Calculated properties

We ran r2SCAN+U fit to orders, Monte Carlo on MgFeCl4 in #43 (transition: Néel) and found that its Néel temperature by the fit to orders is 18 K.
When CoF3 in #74 is calculated with r2SCAN+U fit to orders, Monte Carlo, the Néel temperature by the fit to orders is 421 K. As measured, CoF3 (R-3c) has a Néel temperature of 460 K.